Crystal; Space group; Theory; Cell volume per atom [Å³ per atom]; experimental value
CsCl-type YbIn; -; r2SCAN; 26.8; volume 27.60 Å³/atom (diffraction)
Co9S8; Fm-3m; r2SCAN; 13.5; volume 14.39 Å³/atom (diffraction)
orthorhombic BiCu3S4; Pmn21; r2SCAN; 20.2; -
tetragonal Th2SbN2; I4/mmm; r2SCAN; 22.8; volume 22.25 Å³/atom (diffraction)